Simulation summary

The (11-20) surface of rhombohedral CsGeBr3 (R3m) (16.0 Å film) was studied in revPBE (remark: doubtful: it includes the strain energy of another functional's geometry), where its surface energy γ equals 0.00 J/m^2.

a (101)-oriented defect stannite zinc indium selenide surface (slab thickness = 10.5 Å) was studied in HSE06@PBE, where its calculated minimum direct band gap equals 1.823 eV. Measurements on ZnIn2Se4 (I-42m) find a band gap of 1.82 eV (film, 293 K, optical absorption).

Within GGA-PBEsol, monoclinic ordered In0.5Ga0.5P0.5As0.5 (Cm, monoclinic) is found to have a highest Gamma-point phonon wavenumber of the calculated cell of 315.8 1/cm.

orthorhombic InAlSc4N6 (Cmmm, orthorhombic) was studied in r²SCAN, where its atomic volume equals 11.2 Å^3/atom.

a (110)-oriented B2 TiRu surface (Pm-3m, cubic) (slab thickness = 8.7 Å) was studied in GGA-PBEsol, where its mean density of states in a window of roughly ±0.2 eV centred on EF equals 0.728 states/eV per atom.

Within WC, a (11-20)-oriented trigonal AlInBAs3 surface (P3m1, trigonal) (slab thickness = 5.9 Å) is found to have an E_vac − E_CBM of 4.22 eV.

Within GGA-PBE, an atomically thin sheet of ordered MgSbSe2.5S0.5 is found to have a mean nearest-neighbour (NN) spacing of 2.520 Å, a distance between the outermost atomic planes of 3.672 Å, a cell parameter a of 6.678 Å, a lattice constant b of 11.63 Å, an average distance from Se to its 3 nearest neighbors of 2.716 Å and an average distance from S to its 3 nearest neighbors of 2.567 Å.

Within PET-MAD-S 1.6 (machine-learned potential), P substituting for Si (site 6 of 7) in Ge3Si7 (Cm) (1 in 21) is found to have a substitution energy of 0.06 eV.

A sheet of Ta2PdSe6 (C2/m) (1 layer) was studied in DFT-LDA, where its work function φ equals 5.40 eV.

a (11-20)-oriented trigonal ordered Hg0.5Zn0.5S0.5Se0.5 surface (P3m1, trigonal) (slab thickness = 4.0 Å) was studied in HSE, where its E_vac − E_CBM equals 3.48 eV.

marcasite-type iron diselenide was studied in GGA-PBE (remark: doubtful), where its calculated largest energy gap near the Fermi level equals 0.363 eV and its calculated HOMO-LUMO energy gap ΔEHL equals 0.363 eV. Measurements on it find a band gap of 0.9 eV.

Within PBE0, V_Te^{×} (site 4 of 5) in triclinic ordered Sb2Se0.5Te2.5 (P1, triclinic) (periodic cell with 30 atoms) is found to have a calculated largest energy gap near the Fermi level of 0.953 eV and a calculated HOMO-LUMO energy gap ΔEHL of 0.953 eV.

zinc-blende aluminum monophosphide was studied in r²SCAN, where its K0 equals 91 GPa. In experiments on it, the bulk modulus is 95 GPa.

a (010)-oriented cementite-type Pd3P surface (slab thickness = 3.7 Å) was studied in PW91 (remark: doubtful: it includes the strain energy of another functional's geometry), where its surface energy γ equals 1.19 J/m^2.

Within GGA-PBEsol, a (110) film of LaCd (about 11 Å thick, with Zn for the outermost Cd) is found to have a mean nearest-neighbour (NN) spacing of 3.196 Å, a distance between the outermost atomic planes of 7.785 Å and a nearest-neighbour separation between a substitutional atom and the host film of 3.110 Å.

monoclinic ordered MgSe0.25S0.25Te0.5 (Pm, monoclinic) was studied in GGA-PBEsol, where its CBM effective mass equals 0.20 mₑ.

Within GGA-PBEsol, an atomically thin sheet of ordered HfS0.75Te1.25 is found to have a calculated band-gap energy of 0.00 eV.

trigonal HfSTe (P3m1, trigonal) was studied in DFT-LDA, where its mean density of states in a window of roughly ±0.2 eV centred on EF equals 0.262 states/eV per atom and its Fermi-surface average of vF equals 4.303 10⁵ m/s.

Within DFT-LDA, a (110)-oriented B2 cobalt monoaluminide surface (Pm-3m, cubic) (slab thickness = 8.0 Å) is found to have a mean density of states in a window of roughly ±0.2 eV centred on EF of 0.690 states/eV per atom.

Within PET-OMAD-S (machine-learned potential), a (11-20)-oriented rhombohedral ordered In0.5Al0.5N surface (R3m, rhombohedral) (slab thickness = 9.9 Å) is found to have a surface energy γ of 1.49 J/m^2.

An atomically thin sheet of HfSrSe6 was studied in GGA-PBEsol (remark: doubtful), where its work function φ equals 5.63 eV.

trigonal ordered Ba0.5Ca0.5Mg4Y (P3m1, trigonal) was studied in GGA-PBEsol, where its formation energy per atom equals -0.06 eV atom⁻¹.

Within HSE03, V_O^{×} (site 3 of 6) in rhombohedral AlGaMg3O6 (R3m, rhombohedral) (periodic cell with 44 atoms) is found to have a calculated largest energy gap near the Fermi level of 2.416 eV and a calculated HOMO-LUMO energy gap ΔEHL of 2.416 eV.

MnP-type NiSi (Pnma) was studied in GGA-PBE, where its formation energy per atom equals -0.50 eV atom⁻¹. Measurements on it find a formation enthalpy of -20.6 kcal/mol (298 K).

orthorhombic ordered Sn0.5Ge0.5ScInSe4 (C222, orthorhombic) was studied in r²SCAN (remark: doubtful: it includes the strain energy of another functional's geometry), where its enthalpy of mixing ΔH_mix from the I-4m2 end members GeScInSe4 and SnScInSe4 equals -1.572 meV/atom.

Hf_La in cubic AlLa3 (Pm-3m, cubic) (1 in every 24 substituted) was studied in GGA-PBEsol, where its mean density of states in a window of roughly ±0.4 eV centred on EF equals 1.110 states/eV per atom.

trigonal B3PAsSb (P3m1, trigonal) was studied in r²SCAN, where its calculated band-gap energy equals 0.54 eV.

Fe_Mo in a sheet of MoS2 (moly disulfide) (8.33% Fe doping) was studied in PW91, where its total spin moment ms of the cell equals 2 μ_B and its largest single-site spin moment (m_max) equals 1.152 μ_B.

rhombohedral InAlGaScO6 (R3, rhombohedral) was studied in BLYP, where its hole effective mass (harmonic mean over directions) equals 1.820 mₑ.

Within PBE+D3(BJ), a sheet of CuSnO2 (P4mm) (1 layer) is found to have a work function φ of 5.11 eV.

Within DFT-LDA, an atomically thin sheet of SnZrSe3S (remark: doubtful: it includes the strain energy of another functional's geometry) is found to have a formation energy per atom of -0.79 eV atom⁻¹.

a (110)-oriented chalcopyrite CGSe surface (slab thickness = 4.0 Å) was studied in r2SCAN+D3(BJ), where its calculated minimum direct band gap equals 2.372 eV. As measured, bulk CuGaSe2 (I-42d) has a band gap of 1.68 eV (bulk).